Simulation summary

Bi1 Li2 O4 Tl1 (I-42m); MACE-MPA-0 (machine-learned potential) (remark: without LO-TO splitting); highest optical phonon frequency at Γ: 450 cm⁻¹
ordered AlP₀.₆₂₅Sb₀.₃₇₅ (Pm), biaxially strained by +0.75% in the (010) plane; MACE-MPA-0+D3(BJ) (machine-learned potential) (remark: without LO-TO splitting); highest optical phonon frequency at Γ: 419 cm⁻¹
Hf1 Mo1 S3 Te1 (P3m1), under 4 GPa pressure; rev-vdW-DF2 (remark: without LO-TO splitting); highest optical phonon frequency at Γ: 441 cm⁻¹
Se2 Si1 (I-42d); r2SCAN (remark: without LO-TO splitting); highest optical phonon frequency at Γ: 448 cm⁻¹; vs observed: Se2 Si1 (bulk chain structure of edge-sharing tetrahedra, Ibam): highest zone-centre phonon = 515 cm⁻¹ (Raman)
Mo1 N3 Ti1 Zr1 (Imm2); MACE-MPA-0 (machine-learned potential) (remark: without LO-TO splitting); highest optical phonon frequency at Γ: 452 cm⁻¹
Ca2 O7 Sr1 Zr2 (I4/mmm); PBEsol (remark: without LO-TO splitting); highest optical phonon frequency at Γ: 743 cm⁻¹
Pd5 Zr1 (Cmmm); PBEsol (remark: without LO-TO splitting); highest optical phonon frequency at Γ: 205 cm⁻¹
Ba2 Ir1 O3 (Immm); SevenNet-0 (machine-learned potential) (remark: without LO-TO splitting); highest optical phonon frequency at Γ: 455 cm⁻¹
Ir1 Mo1 Ti2 (Fm-3m); PET-OMAD-S (machine-learned potential) (remark: without LO-TO splitting); highest optical phonon frequency at Γ: 262 cm⁻¹
L21 MnCo₂Sn, biaxially strained by +3% in the (001) plane, cell otherwise fixed; PET-OMat-S (machine-learned potential) (remark: without LO-TO splitting); highest optical phonon frequency at Γ: 214 cm⁻¹
As1 Fr1 Na2 Te4 (I-42m); PET-MAD-S 1.6 (machine-learned potential) (remark: without LO-TO splitting); highest optical phonon frequency at Γ: 226 cm⁻¹
ordered Cd₀.₂₅Hg₀.₅Zn₀.₂₅Te (P-4m2), biaxially strained by -1% in the (110) plane; PET-OMat-S (machine-learned potential) (remark: without LO-TO splitting); highest optical phonon frequency at Γ: 164 cm⁻¹
Au1 Ca1 Ru1 Si2 (I-4m2); PBEsol (remark: without LO-TO splitting); highest optical phonon frequency at Γ: 450 cm⁻¹
Ga1 Sb1 Sn1 (P-3m1), [1-100] axis strained uniaxially by -3%; MACE-MPA-0 (machine-learned potential) (remark: without LO-TO splitting); highest optical phonon frequency at Γ: 206 cm⁻¹
Hf6 In3 Mo1 Nb2 (Cmmm); PBEsol (remark: without LO-TO splitting); highest optical phonon frequency at Γ: 195 cm⁻¹
Be1 Cd4 Se2 Te3 (Imm2); r2SCAN (remark: without LO-TO splitting); highest optical phonon frequency at Γ: 431 cm⁻¹